Formula, Symmetry, Case, Functional, Remark, Result, lab value
tetragonal cerium(III) vanadate, "I4₁/amd, tetragonal", -, HSE06+D3, -, spin contribution to the Ce magnetic moment 0.94 μB, -
cubic strontium titanium oxide, "Pm-3m, cubic", -, PBEsol, -, highest zone-center phonon frequency with LO-TO splitting 764 cm-1, -
orthorhombic Sr₂Si₅N₈, "Pmn2₁, orthorhombic", -, BEEF-vdW, -, V/N 12.4 Å^3/atom, -
tetragonal thorium oxide telluride, "P4/nmm, tetragonal", r²SCAN-relaxed geometry, r2SCAN0, it relaxed far from the starting structure, calculated min. direct gap 2.35 eV, "optical gap 1.45 eV (at an unstated temperature, by optical absorption, on a single crystal)"
monoclinic SnGa₄S₇, "Pc, monoclinic", r²SCAN-relaxed geometry, evGW0, -, calculated min. direct gap 4.14 eV, band gap 3.1 eV (monoclinic)
perite BiPbO₂Cl, -, -, r2SCAN+rVV10, -, V/N 19.3 Å^3/atom, volume 19.49 Å³/atom (diffraction)
orthorhombic W₂BiErO₉, "Pnma, orthorhombic", -, "HSE06, corrected for spin-orbit coupling", 4f levels left out, calculated min. direct gap 4.32 eV, -
Gd4GaSbS9, Aea2, -, B3LYP, -, calculated band-gap energy 3.55 eV, band gap 2.41 eV (orthorhombic)